DFT results

crystal, space group, system, theory, remark, result, experimental value
CSi7, No. 156, at a pressure of 1.5 GPa, PBEsol, -, lattice constant a 3.611 Å; lattice constant c 12.16 Å; density 2.522 g/cm³; mean distance to the nearest neighbour 2.168 Å; shortest distance from Si to its first shell of neighbours 1.916 Å; longest distance from Si to its first shell of neighbours 2.344 Å, -
cubic EuTiO3, -, -1% axial strain in the [110] direction, CHGNet 0.3.0 (machine-learned potential), -, "energy relative to the unstrained cell 0.709 meV/atom; uniaxial stress, positive in tension -1.864 GPa", -
rock-salt GaN, Fm-3m, -0.8% uniaxial strain along [111], LDA, -, calculated band gap 0.62 eV, "unstrained GaN (2H, P63mc): band gap 3.4 eV"
WIr3O8, No. 148, -1.2% (0001) biaxial strain, WC, -, density of states within about 0.4 eV of the Fermi level 0.327 states/eV per atom, -
In2HfNbSi2, No. 164, -, PW91, -, calculated band gap 0.00 eV, -
YScO3, R-3c, -, r2SCAN, -, electron effective mass 0.73 m_e, -
La4PdCuO8, No. 12, -, PBEsol, doubtful: it includes the strain energy of another functional's geometry, formation energy -2.56 eV/atom, -
LaLuO3, P3m1, -1% uniaxial strain along [0001], PBEsol, -, lowest optical phonon at the zone centre (negative if imaginary) 100.9 cm⁻¹; mean electronic relative permittivity 4.795; long-wavelength refractive index (mean over directions) 2.190; birefringence (extraordinary less ordinary index) -0.029, -
α-W2C, P-3m1, -, PET-OMAD-S (machine-learned potential), -, volume 12.4 Å³/atom, -
Ga2AlN3, No. 164, fixed Sc2AlN3 cell, PET-OMat-S (machine-learned potential), -, shear modulus (Hill average) 80.08 GPa; Young's modulus (Hill average) 197.3 GPa; elastic constant C11 325.2 GPa; elastic constant C12 47.85 GPa; elastic constant C13 -4.33 GPa; elastic constant C33 374.2 GPa, -
CaZrNi4Ge4, C2/m, -, PET-OMat-S (machine-learned potential), -, shear modulus (Hill average) 44.25 GPa; Young's modulus (Hill average) 118.3 GPa, -
ordered Ge0.75Sn0.25, No. 160, +3% axial strain in the [11-20] direction, SevenNet-l3i5 (machine-learned potential), -, volume 26.6 Å³/atom, -
MgNiO2, No. 164, -, MACE-MPA-0 (machine-learned potential), -, shear modulus (Hill average) 105.6 GPa; Young's modulus (Hill average) 262.1 GPa; highest zone-centre vibration of the computed cell 570.3 cm⁻¹; energy relative to the P3m1 order -2.667 meV/atom; Poisson's ratio (Hill average) 0.241; longitudinal speed of sound in a polycrystal 7.919 km/s, -
Pb4SnSe5, No. 139, -1.6% axial strain in the [001] direction, WC, doubtful: the gap is so narrow that the bands may be crossed or inverted, calculated smallest direct gap 0.122 eV, -
ordered In0.5Ga0.5Sb, No. 156, -, PBE+D3, -, volume 32.8 Å³/atom, -
AlNbCSi, No. 160, -, SevenNet-l3i5 (machine-learned potential), doubtful: it relaxed to a cell whose proportions differ from the given one's by over 8%; without LO-TO splitting, highest zone-center phonon 596 cm-1, -
Pd2Co3Si10, No. 166, -, PBEsol, -, density 5.418 g/cm³; mean distance to the nearest neighbour 2.315 Å; lattice constant a 3.824 Å; lattice constant c 48.69 Å; mean distance from the Pd site to its 8 nearest neighbours 2.472 Å, -
cubic SrTiO3, -, relaxed from Pm-3m, PBEsol, -, bulk modulus 185 GPa, "bulk modulus 177 GPa (cubic perovskite, 298 K)"
TiNbCN, No. 160, -, r2SCAN, -, density of states within about 0.2 eV of the Fermi level 0.337 states/eV per atom; mean Fermi velocity 6.391 10⁵ m/s, -
MnFeTi4O8, No. 216, +2% (001) biaxial strain, PBE+U, "doubtful: the cells may be in different spin or electronic states, so their differences needn't come from the stated change", density of states within about 0.4 eV of the Fermi level 0.524 states/eV per atom; spin polarisation near the Fermi level -25.21 %; largest spin moment on one atom 4.422 μB, -
ordered Zr0.5Ti0.5Si0.5Ge0.5, No. 6, at a pressure of 6 GPa, PBE, -, volume 16.5 Å³/atom, -
InAu3O2, No. 51, "+2.25% [001] uniaxial strain, lateral dimensions fixed", PBEsol, -, "density of states within about 0.4 eV of the Fermi level 0.201 states/eV per atom; energy relative to the unstrained cell 1.458 meV/atom; uniaxial stress, positive in tension 1.380 GPa", -
MoNiGe4, R-3m, -, PET-OMat-S (machine-learned potential), -, shear modulus (Hill average) 31.58 GPa; Young's modulus (Hill average) 86.75 GPa; elastic constant C11 139.4 GPa; elastic constant C12 107.3 GPa; elastic constant C13 88.76 GPa; elastic constant C33 182.6 GPa, -
Li4AgCl5, R-3m, +1% uniaxial strain along [11-20], PBE, -, volume 18.2 Å³/atom, -
beta-SiC, -, -2% (111) biaxial strain, PBE, -, lowest optical phonon at the zone centre (negative if imaginary) 791.8 cm⁻¹; mean electronic relative permittivity 6.896; long-wavelength refractive index (mean over directions) 2.626; birefringence (extraordinary less ordinary index) 0.034, "unstrained SiC (F-43m): electronic permittivity 6.52; unstrained SiC (phase not stated): size of the birefringence 0.043 (single crystal, at 589 nm); unstrained SiC (β (zincblende), F-43m): refractive index 2.63 (at 671 nm, lithium light)"
HgBe3S2Te2, P3m1, -, PBEsol, -, density 5.463 g/cm³; mean distance to the nearest neighbour 2.270 Å; lattice constant a 3.865 Å; lattice constant c 25.70 Å; mean distance from the Be site to its 4 nearest neighbours 2.337 Å, -
NaTiNBr, No. 160, +2% (11-20) biaxial strain, PBEsol, -, strain normal to the (11-20) plane -0.744 %, -
TaW2Mo3N6, No. 156, "+1.5% (11-20) biaxial strain, out-of-plane dimension fixed", PBE, -, "density of states within about 0.4 eV of the Fermi level 0.727 states/eV per atom; energy relative to the unstrained cell 11.27 meV/atom; mean in-plane stress, positive in tension 9.530 GPa", -
ordered AlSe0.75S0.25, -, 2D form, PBE, -, ionization potential 5.91 eV, -
Pt3Ta2Se8, No. 55, -1% (001) biaxial strain, PBEsol, -, longest distance from Pt to its first shell of neighbours 2.883 Å; strain normal to the (001) plane 0.228 %, -
fcc Pd, -, -, LDA, -, density of states within about 0.2 eV of the Fermi level 2.047 states/eV per atom; mean Fermi velocity 3.097 10⁵ m/s; shear modulus (Hill average) 57.37 GPa; Young's modulus (Hill average) 158.8 GPa; elastic constant C11 272.9 GPa; elastic constant C12 205.1 GPa, "shear modulus 48.1 GPa (293 K), Young's modulus 124 GPa (fcc), C11 222.13 GPa (single crystal, 293 K, ultrasonic), C12 176.1 GPa (0 K, low-temperature limit)"
ordered Hf0.5Zr0.5SSe, -, 2D form, PBE, -, electron affinity 5.17 eV, -